First-principles data

PET-MAD-S 1.6 (machine-learned potential) run on LiInK2TeSe (No. 24) finished: volume = 31.7 Å³ per atom
rev-vdW-DF2 run on Al3Ru (No. 129) finished: volume = 14.5 Å³ per atom
HSE06 run on MoSi2-type AlAu2, -1% isotropic strain within the (001) plane finished: volume = 16.3 Å³ per atom
optB88-vdW run on CaHgC4N4S4 (No. 82) finished: volume = 19.0 Å³ per atom
r²SCAN+D3(BJ)-ATM run on SrNbP2O8 (C2/m) finished: volume = 13.4 Å³ per atom
PBEsol run on TiVN (P3m1) finished: volume = 11.1 Å³ per atom
optB88-vdW run on HfScMg (No. 129) finished: volume = 22.5 Å³ per atom
rVV10 run on CaClI (No. 12) finished: volume = 34.0 Å³ per atom
r²SCAN+D3(BJ) run on VZrBr6 (No. 162), P = 4.5 GPa finished: volume = 25.3 Å³ per atom
r2SCAN run on RhCaCl6 (No. 166) finished: volume = 30.8 Å³ per atom
PET-OMat-S (machine-learned potential) run on greenockite (CdS), uniaxial [1-100] strain of +0.5% finished: volume = 26.2 Å³ per atom [experiment: unstrained CdS (P63mc): volume = 25.12 Å³/atom (diffraction)]
HSE06 run on CsCl-type CdY finished: volume = 26.4 Å³ per atom [experiment: volume = 25.72 Å³/atom (diffraction)]